DFT results

Compound	Symmetry	Functional	Volume [Å3/atom]	measured
monoclinic ZrTi₄N	C2/c, No. 15	r2SCAN	16.0	-
monoclinic TlNpBr₄	C2/c, No. 15	r2SCAN+rVV10	36.1	-
monoclinic Mg₁₇Zn₁₁Si	Cm, No. 8	r2SCAN	18.1	-
orthorhombic SrIrCu	Imma, No. 74	r2SCAN	18.6	-
trigonal CsTlZrCl₆	P-31c, No. 163	r2SCAN+rVV10	35.3	-
hexagonal ordered Hf₀.₅Zr₀.₅Cu₂Al	P-6m2, No. 187	r2SCAN	15.1	-
monoclinic Pd₈Cu₂Al	C2/m, No. 12	r2SCAN	14.2	-
C22H20N6O10Zn	P-1	r2SCAN+rVV10	9.3	-
triclinic C₄H₁₀N₁₄O₃	P-1, No. 2	r2SCAN+rVV10	8.9	volume 9.37 Å³/atom (236 K, diffraction)
monoclinic CeCl₂F	C2/c, No. 15	r2SCAN+U	23.5	-
orthorhombic Rb₂CuI₂Cl₂	Cmce, No. 64	r2SCAN+U+rVV10	32.8	-
orthorhombic Sr₂AgIn₂	Amm2, No. 38	r2SCAN	30.2	-